Simulation summary

Compound  Space group  measured  Method  Remark  Result
cesium potassium strontium fluoride Cs<sub>2</sub>KSrF<sub>6</sub>  Fm-3m  -  DFT-r2SCAN  -  maximum local magnetic moment 0.16 μ_B; net magnetization 0.05 T; modulus of the electron spin polarization P(E<sub>F</sub>) 100 %; energy gain of the FM state over the most stable alternative spin configuration 0.0 meV per magnetic atom
nickel palladium oxide Ni<sub>3</sub>PdO<sub>4</sub>  R-3m  -  r²SCAN+U  -  maximum local magnetic moment 1.66 μ_B; net magnetization 0.00 T
Cs3Cr2F12  R3m  -  r²SCAN+U  the magnetic order is undecided  maximum local magnetic moment 1.46 μ_B; net magnetization 0.10 T; modulus of the electron spin polarization P(E<sub>F</sub>) 100 %; energy gain of the FM state over the most stable alternative spin configuration 1 meV per magnetic atom
iron cobalt antimonide FeCoSb<sub>4</sub>  C2/m  -  DFT-PBE  -  maximum local magnetic moment 0.99 μ_B; net magnetization 0.00 T; modulus of the electron spin polarization P(E<sub>F</sub>) 0.0 %; energy gain of the FM state over the most stable alternative spin configuration -3 meV per magnetic atom
MnI<sub>2</sub>·2H<sub>2</sub>O  C2/m  -  r²SCAN+U+rVV10  -  maximum local magnetic moment 4.17 μ_B; net magnetization 0.00 T; energy gain of the FM state over the most stable alternative spin configuration -3 meV per magnetic atom
rubidium tetrachlorocuprate(II)  I4/mmm  -  r²SCAN+rVV10  the magnetic order is undecided  maximum local magnetic moment 0.58 μ_B; net magnetization 0.00 T; modulus of the electron spin polarization P(E<sub>F</sub>) 0.0 %; energy gain of the FM state over the most stable alternative spin configuration 0.0 meV per magnetic atom
GdNiSi  P-6m2  -  DFT-PBE  -  maximum local magnetic moment 6.99 μ_B; net magnetization 1.50 T; modulus of the electron spin polarization P(E<sub>F</sub>) 9 %; energy gain of the FM state over the most stable alternative spin configuration 4 meV per magnetic atom
intermetallic Fe<sub>7</sub>Ir<sub>8</sub>  P-3m1  -  DFT-r2SCAN  the magnetic order is undecided  maximum local magnetic moment 3.37 μ_B; net magnetization 0.16 T; modulus of the electron spin polarization P(E<sub>F</sub>) 4 %; energy gain of the FM state over the most stable alternative spin configuration -60 meV per magnetic atom
potassium tetrafluoromanganate(III)  R-3  KMnF4 (P21/c): ordered moment = 3.06 μB (for Mn, low temperature, neutron diffraction)  DFT-PBE  -  maximum local magnetic moment 3.11 μ_B; net magnetization 0.47 T; energy gain of the FM state over the most stable alternative spin configuration 11 meV per magnetic atom
lithium vanadium oxide Li<sub>3</sub>V<sub>2</sub>O<sub>5</sub>  P2<sub>1</sub>/m  -  r²SCAN+U  -  maximum local magnetic moment 1.46 μ_B; net magnetization 0.00 T; energy gain of the FM state over the most stable alternative spin configuration -34.6 meV per magnetic atom
intermetallic V<sub>2</sub>FePt<sub>3</sub>  Cmmm  -  DFT-r2SCAN  -  maximum local magnetic moment 3.15 μ_B; net magnetization 0.00 T; modulus of the electron spin polarization P(E<sub>F</sub>) 0.0 %; energy gain of the FM state over the most stable alternative spin configuration -192.6 meV per magnetic atom
intermetallic Mn<sub>2</sub>Ni<sub>3</sub>Pt<sub>3</sub>  R-3m  -  DFT-PBE  -  maximum local magnetic moment 3.52 μ_B; net magnetization 1.05 T; modulus of the electron spin polarization P(E<sub>F</sub>) 4 %; energy gain of the FM state over the most stable alternative spin configuration 46 meV per magnetic atom
L10 FePd  P4/mmm  ordered moment = 3.01 μB (for Fe, extrapolated from room temperature to 0 K, by neutron diffraction); FePd (L1_0, P4/mmm): saturation magnetisation = 1.382 T (298 K)  DFT-PBE  -  maximum local magnetic moment 3.00 μ_B; net magnetization 1.39 T; modulus of the electron spin polarization P(E<sub>F</sub>) 60 %; energy gain of the FM state over the most stable alternative spin configuration 71 meV per magnetic atom
potassium copper chromium fluoride K<sub>2</sub>CuCrF<sub>6</sub>  Fm-3m  -  DFT-r2SCAN  -  maximum local magnetic moment 2.49 μ_B; net magnetization 0.00 T; energy gain of the FM state over the most stable alternative spin configuration -0.8 meV per magnetic atom
lithium chromium oxide Li<sub>5</sub>Cr<sub>3</sub>O<sub>8</sub>  F222  -  r²SCAN+U  -  maximum local magnetic moment 2.11 μ_B; net magnetization 0.61 T; modulus of the electron spin polarization P(E<sub>F</sub>) 100 %; energy gain of the FM state over the most stable alternative spin configuration 5 meV per magnetic atom
lithium manganese dioxide  P2<sub>1</sub>/c  LiMnO2 (Pmmn): ordered moment = 3.69 μB (for Mn, 11 K, neutron powder diffraction)  DFT-PBEsol  -  maximum local magnetic moment 3.08 μ_B; net magnetization 0.00 T; energy gain of the FM state over the most stable alternative spin configuration -85 meV per magnetic atom
lithium nickel iron oxide Li<sub>3</sub>Ni<sub>2</sub>FeO<sub>6</sub>  C2/m  -  DFT-r2SCAN  the magnetic order is undecided  maximum local magnetic moment 3.83 μ_B; net magnetization 0.00 T; modulus of the electron spin polarization P(E<sub>F</sub>) 0.0 %; energy gain of the FM state over the most stable alternative spin configuration -1 meV per magnetic atom
potassium ruthenium oxide KRu<sub>3</sub>O<sub>6</sub>  P-1  -  r²SCAN+rVV10  -  maximum local magnetic moment 0.34 μ_B; net magnetization 0.00 T; modulus of the electron spin polarization P(E<sub>F</sub>) 0.0 %
copper magnesium oxide Cu<sub>2</sub>MgO<sub>4</sub>  R-3m  -  DFT-r2SCAN  -  maximum local magnetic moment 0.93 μ_B; net magnetization 0.00 T; energy gain of the FM state over the most stable alternative spin configuration -11.8 meV per magnetic atom
silver zinc iron oxide Ag<sub>2</sub>ZnFeO<sub>4</sub>  P2/m  -  DFT-r2SCAN  -  maximum local magnetic moment 1.66 μ_B; net magnetization 0.25 T
iron chromium vanadium oxide FeCrVO<sub>7</sub>  Cc  -  DFT-PBE  -  maximum local magnetic moment 3.32 μ_B; net magnetization 0.00 T; energy gain of the FM state over the most stable alternative spin configuration -43 meV per magnetic atom
hexagonal Y<sub>2</sub>Co<sub>17</sub>  -  saturation magnetisation = 1.26 T (hexagonal, 298 K)  DFT-r2SCAN  the magnetic order is undecided  maximum local magnetic moment 1.93 μ_B; net magnetization 1.39 T; modulus of the electron spin polarization P(E<sub>F</sub>) 67 %
NiMn<sub>2</sub>P<sub>3</sub>O<sub>9</sub>F<sub>3</sub>  P-3m1  -  r²SCAN+rVV10  -  maximum local magnetic moment 4.29 μ_B; net magnetization 0.00 T; energy gain of the FM state over the most stable alternative spin configuration -10 meV per magnetic atom
titanium manganese silicide TiMnSi  P-62m  -  DFT-r2SCAN  -  maximum local magnetic moment 3.07 μ_B; modulus of the electron spin polarization P(E<sub>F</sub>) 29 %